DFT results

optB86b-vdW predicts that AlB2-type TiB2 (space group P6/mmm) has an average DOS within approximately ±0.4 eV of the Fermi level of 0.131 states/eV per atom.

DFT-PBE predicts that a neutral W-on-Mo antisite (site 2 of 2) in WMo3Te8 (space group Imm2) (24-atom cell, from the pure elements) (remark: doubtful: it includes the strain energy of another functional's geometry) has a formation energy E_f of 0.62 eV.

DFT-PBE gives In substituting for Pb in MoPb2 (space group P3112) (1 in 18) (remark: doubtful: it includes the strain energy of another functional's geometry) a substitution energy of -0.71 eV.

DFT-PBEsol gives orthorhombic Hf3NbO8 (space group Pmm2) (remark: doubtful) an average DOS within approximately ±0.4 eV of the Fermi level of 0.309 states/eV per atom.

PBE+D3(BJ) predicts that a 2D form of monoclinic VPt2Se6 (space group C2/m) (2 layers) (remark: doubtful: the cells may differ in a second way, such as a distortion that only some of them made, so their differences needn't come from the stated change) has an E_vac − E_VBM of 4.94 eV.

DFT (LDA) predicts that Cu (111) (6.3 Å film) has an electron work function of 5.15 eV. Measurements on it find a work function of 4.86 eV (single crystal, (111) face, photoelectric).

DFT-PBEsol gives a neutral S antisite on the Te site in trigonal Ge3SSeTe (space group P3m1) (24-atom cell, from the pure elements) a formation energy E_f of -0.34 eV.

DFT-PBE gives the (10-10) surface of NiAs-type CrTe (space group P63/mmc) (3.6 Å film) a surface formation energy of 0.37 J/m^2.

rev-vdW-DF2 gives Sn3Si (space group I-42d) an average DOS within approximately ±0.2 eV of the Fermi level of 0.497 states/eV per atom.

PBE+D3(BJ) predicts that orthorhombic GaAl2As3 (100) (space group Imm2) (4.1 Å film) has a computed lowest direct bandgap of 1.910 eV.

PET-MAD-S 1.6 (machine-learned potential) predicts that a neutral Sn-on-P antisite in SnP3 (space group R-3m) (32-atom cell, P-rich) has a formation energy E_f of 0.54 eV.

r2SCAN+SOC gives lautite (CuAsS) (space group Pnma) (remark: doubtful: it includes the strain energy of another functional's geometry) an E_form of -0.26 eV atom⁻¹. Experimentally, it has a formation enthalpy of -0.222 eV per atom (at 298 K, by electromotive force measurements).

PET-OMat-S (machine-learned potential) gives monoclinic ordered In0.5Al0.5BSb2 (space group Cm) a modulus of rigidity (Hill average) of 28.35 GPa, a Hill-averaged Young's modulus of 72.39 GPa, a Poisson's ratio (Voigt–Reuss–Hill average) of 0.277, an empirical Vickers hardness estimate of 4.281 GPa, a speed of sound (longitudinal, polycrystalline) of 4.152 km s⁻¹ and a polycrystalline shear wave velocity of 2.307 km s⁻¹.

DFT-PBEsol predicts that orthorhombic ordered ZnSe0.75Te0.25 (space group Amm2) has a hole effective mass (harmonic mean over directions) of 0.207 m_e, a modulus of rigidity (Hill average) of 27.29 GPa, a Hill-averaged Young's modulus of 71.22 GPa, a Poisson's ratio (Voigt–Reuss–Hill average) of 0.305, a speed of sound (longitudinal, polycrystalline) of 4.216 km s⁻¹ and a polycrystalline shear wave velocity of 2.234 km s⁻¹.

DFT (LDA) predicts that a neutral H interstitial defect in orthorhombic In2AlNAs2 (space group Imm2) (30-atom cell) has an average DOS within approximately ±0.4 eV of the Fermi level of 0.140 states/eV per atom.

DFT (r2SCAN) predicts that monoclinic ordered Mg0.375Zn0.5Cd0.125S (space group Pm) (remark: doubtful: it includes the strain energy of another functional's geometry) has an E_form of -1.18 eV atom⁻¹.

HSE06@PBE gives orthorhombic In2AlN3 (100) (space group Cmc21) (15.4 Å film) an E_vac − E_VBM of 5.98 eV.

GFN1-xTB (tight binding) predicts that TiPtSe4 (space group P-3m1) (remark: doubtful: it relaxed to a cell whose proportions differ from the given one's by over 8%) has an average DOS within approximately ±0.4 eV of the Fermi level of 0.942 states/eV per atom.

DFT (r2SCAN) gives the neutral Se vacancy (site 1 of 3) in a sheet of ordered GeS0.5Se1.5 (36-atom cell, from the pure elements) (remark: doubtful: it includes the strain energy of another functional's geometry) a formation energy E_f of 0.40 eV.

DFT-PBE predicts that a Zn atom occupying an Al lattice site in tetragonal AlBN2 (space group P-4m2) (1 in 8) has a lattice parameter along the a axis of 2.797 Å, a length of lattice vector c of 4.207 Å, a ⟨dNN⟩ (dopant site, 4-fold coordination) of 1.950 Å and a ΔV/V (per-atom volumes) of 0.425 %.

DFT-PBE predicts that the (100) surface of matlockite-type BaFI (space group P4/nmm) (11.5 Å film) has an E_vac − E_VBM of 4.95 eV.

HSE06@PBE predicts that the (11-20) surface of CuPt-ordered GaAlAs2 (space group R3m) (16.0 Å film) has an E_vac − E_VBM of 5.49 eV.

r2SCAN+rVV10 predicts that a 2D form of orthorhombic ordered W0.5Mo0.5Se2 (space group Pmmn) (1 layer) has an electron affinity (EA) of 3.77 eV.

MACE-MPA-0 (machine-learned potential) gives trigonal ordered Si0.5Ge0.25Sn0.25 (11-20) (space group P3m1) (6.2 Å film, hydrogen-capped) a surface formation energy with respect to the bulk and H2 molecules of 0.180 J/m^2.

DFT (r2SCAN) predicts that the (001) surface of Ti3O5 (space group Cmcm) (4.9 Å film) has an E_vac − E_VBM of 4.82 eV.

DFT-PBE gives the (10-10) surface of Au2CuSn3 (space group P-3m1) (3.7 Å film) (remark: doubtful: it includes the strain energy of another functional's geometry) a surface formation energy of 0.55 J/m^2.

PET-OMAD-S (machine-learned potential) predicts that monoclinic ordered Ga0.4Al0.6As0.4P0.6 (space group Cm) has a bulk elastic modulus of 75 GPa.

vdW-DF2 predicts that rhombohedral ordered In0.2Ga0.4Al0.4P (11-20) (space group R3m) (5.9 Å film) has an electron affinity (EA) of 4.89 eV.

PET-MAD-S 1.6+D3(BJ) (machine-learned potential) gives a neutral native Ga interstitial in rhombohedral GaP (space group R-3m) (28-atom cell, Ga-rich) a formation energy E_f of 2.91 eV.

DFT (r2SCAN) predicts that a sheet of LiAgReI6 (space group R3) (1 layer) (remark: doubtful: it includes the strain energy of another functional's geometry) has an E_form of -0.56 eV atom⁻¹.

DFT-PBEsol gives orthorhombic FeCoB2 (010) (space group Pmc21) (7.8 Å film) a magnetic moment per atom of 0.47 Bohr magnetons per atom.

LAK predicts that tetragonal In2GaAs3 (100) (space group I-4m2) (8.3 Å film) has an E_vac − E_VBM of 5.13 eV.